DFT results

indium(II) telluride, free-standing 2D crystal by r2SCAN → calculated smallest direct gap 1.760 eV
fcc cobalt metal by PBE → D(E) averaged from about 0.2 eV below to about 0.2 eV above EF 1.175 states/eV per atom, mean Fermi velocity ⟨vF⟩ 3.742 10⁵ m/s, spin polarization P close to the Fermi level -73.58 %, modulus of rigidity (Hill average) 102.7 GPa, E_VRH 265.2 GPa, elastic constant C11 293.8 GPa [experimental value: Young's modulus 199.7 GPa (β (fcc), 298 K), C11 225 GPa (298 K); Co (P63/mmc): shear modulus 79 GPa]
ZrSi₃O₈ [P-4m2], at 12 GPa by PBE0@PBE → calculated bandgap 6.27 eV
ordered MoS₀.₅Se₁.₅ [P-3m1], -1.5% biaxial strain in the (0001) plane by GFN1-xTB (tight binding) (remark: doubtful: it relaxed to a cell whose proportions differ from the given one's by over 8%) → electron band mass 1.29 m_e
ordered Cu₃Sn₀.₅Si₀.₂₅Ge₀.₂₅ [Fmm2] by PBE → maximum first-shell Ge–neighbour separation r_max 2.793 Å
Ni2In-type Rb2S [P63/mmc] by GW (G0W0 from LDA) → calculated bandgap 3.74 eV
Ag2In [Amm2] by PBE → D(E) averaged from about 0.2 eV below to about 0.2 eV above EF 0.302 states/eV per atom
TaSbO₅ [P2/m], +2.4% biaxial strain in the (001) plane, other dimensions held by PET-MAD-S 1.6 (machine-learned potential) → strain energy per atom 22.19 meV atom⁻¹, mean in-plane stress σ∥ (positive = tensile) 11.61 GPa
ordered W₀.₅Mo₀.₅S₀.₅Se₁.₅ [P3m1], +2% biaxial strain in the (0001) plane by PBE+D3(BJ) → unit-cell edge length a 3.310 Å, lattice parameter c 12.51 Å, theoretical density 7.678 g/cc, mean distance to the closest neighbouring atom 2.503 Å, shortest Se–neighbor distance in the first coordination shell 2.533 Å, maximum first-shell Se–neighbour separation r_max 2.550 Å
MnPtSb [F-43m] by LDA → D(E) averaged from about 0.2 eV below to about 0.2 eV above EF 0.302 states/eV per atom, mean Fermi velocity ⟨vF⟩ 6.791 10⁵ m/s, spin polarization P close to the Fermi level 79.27 %, maximum spin magnetic moment on a single atom 3.725 μB [experimental value: ordered moment 4.02 μB (for Mn, the spin part alone, by x-ray magnetic circular dichroism)]
ordered Ga₀.₅Al₀.₅Sb [P3m1], -1.5% uniaxial strain along [11-20] by PBE+D3 → electron band mass 0.05 m_e
ZnCdIn4Se8 [C2] by r2SCAN → avg. NN distance at the In site (4 neighbors) 2.609 Å